First-principles data

According to B3LYP, alpha-manganese sulfide (Fm-3m) has a formation enthalpy of -1.16 eV atom⁻¹. As measured, it has a formation enthalpy of -214 kJ/mol (298 K, thermochemical tables).
At the HSEsol level, hexagonal indium nitride shows a lattice parameter along the a axis of 3.511 Å and a unit-cell edge length c of 5.658 Å. When it is measured, a = 3.533, c = 5.693 Å (hexagonal).
At the vdW-DF3-opt2 level, stibnite Sb2S3 (Pnma) shows an isotropic modulus of rigidity of 17.6 GPa, an aggregate Young's modulus of 44.6 GPa, an orientation-averaged Poisson's ratio of 0.269, a c11 of 38.5 GPa, a c12 of 18.8 GPa and a c13 of 15.9 GPa.
According to HSEsol, calcite-type gallium borate (R-3c) has a lattice parameter along the a axis of 4.541 Å and a unit-cell edge length c of 14.065 Å. Measurements on GaBO3 (R-3c) find a = 4.571, c = 14.192 Å (single crystal, 293 K, single-crystal X-ray diffraction).
According to rev-vdW-DF2, cubic zirconia has a lattice parameter along the a axis of 5.095 Å. As measured, it has a = 5.08 Å (fluorite).
According to HSE06, Sn2P2S6 (Pc) (remark: it relaxed far from the starting structure) has a formation enthalpy of -0.38 eV atom⁻¹.
At the r²SCAN+rVV10 level, fluorite cadmium fluoride shows a crystal cohesive energy of 3.56 eV atom⁻¹. When CdF2 (Fm-3m) is measured, the cohesive energy is 229.8 kcal/mol.
According to PBE0, Ba3Er2P4S16 (Pbcn) (on the r2SCAN structure) (remark: 4f levels left out) has a computed minimum direct energy gap of 4.16 eV.
At the B3LYP level, chalcopyrite ZnSnAs2 (I-42d) shows a c33 of 84.7 GPa, a c44 of 43.5 GPa and a c66 of 42.9 GPa.
At the r²SCAN+D3 level, Mn2SiO4 (Pnma) (remark: D3 may have made this false) shows a computed electronic band gap of 2.23 eV.
At the vdW-DF-cx level, hcp Sc (P63/mmc) shows a Sc spin magnetic moment ms of 0.00 μB.
At the TASK level, hexagonal copper(II) selenide (on the r2SCAN structure) shows a computed electronic band gap of 0.00 eV.